First-principles data

When CoPt2Ni9 [P4/mmm] is calculated with PET-OMat-S (machine-learned potential), the lowest optical phonon at the zone centre (negative if imaginary) is 83.06 cm⁻¹.
When HfTiTe4 [P-3m1] is calculated with PBE+D3(BJ), the lowest optical phonon at the zone centre (negative if imaginary) is 30.87 cm⁻¹.
When RbCaInP2 [P-4m2] (-1.2% biaxial strain in the (001) plane) is calculated with MACE-MPA-0 (machine-learned potential), the lowest optical phonon at the zone centre (negative if imaginary) is 44.10 cm⁻¹.
When hexagonal RuAl (ruthenium aluminide) [P6̄m2] (with the lattice vectors of AgAl) is calculated with PET-OMat-S (machine-learned potential), the lowest optical phonon at the zone centre (negative if imaginary) is 146.2 cm⁻¹.
We ran DFT-r2SCAN on Sc3AlN4 [I4/mmm] (-0.5% biaxial strain in the (001) plane) and found that its lowest optical phonon at the zone centre (negative if imaginary) is -33.63 cm⁻¹.
When tetragonal Au₆InSn intermetallic [P4/mmm] is calculated with DFT-PBEsol, the lowest optical phonon at the zone centre (negative if imaginary) is 45.71 cm⁻¹.
We ran DFT-PBEsol on m-hafnia (P = 3 GPa) and found that its lowest optical phonon at the zone centre (negative if imaginary) is 133.2 cm⁻¹, its mean electronic relative permittivity is 4.915 and its long-wavelength refractive index (mean over directions) is 2.217. In the lab, HfO2 (monoclinic, P21/c) shows a refractive index of 2.01 (film, at 550 nm, spectroscopic ellipsometry). In the lab, HfO2 (phase not stated) at ambient pressure shows an electronic permittivity of 4 (refractive index squared).
When rhombohedral Al₂O₃ (aluminum oxide) [R3m] (-2.4% uniaxial deformation along [0001]) is calculated with DFT-PBEsol, the lowest optical phonon at the zone centre (negative if imaginary) is 234.9 cm⁻¹.
We ran PET-OMat-S+D3(BJ) (machine-learned potential) on Bi5SbSe2Te7 [P3m1] and found that its lowest optical phonon at the zone centre (negative if imaginary) is 16.50 cm⁻¹.
We ran DFT-PBEsol on tetragonal Ge₂SnTiO₆ [P4mm] and found that its lowest optical phonon at the zone centre (negative if imaginary) is -169.3 cm⁻¹, its mean electronic relative permittivity is 6.238, its long-wavelength refractive index (mean over directions) is 2.498 and its birefringence (extraordinary less ordinary index) is -0.093.
When SiGeC4As8 [P-43m] is calculated with PET-OMAD-S (machine-learned potential), the lowest optical phonon at the zone centre (negative if imaginary) is -168.2 cm⁻¹.
We ran PET-OMAD-S (machine-learned potential) on orthorhombic iridium platinum silicide IrPtSi₂ [Pmn2₁] and found that its lowest optical phonon at the zone centre (negative if imaginary) is 58.77 cm⁻¹.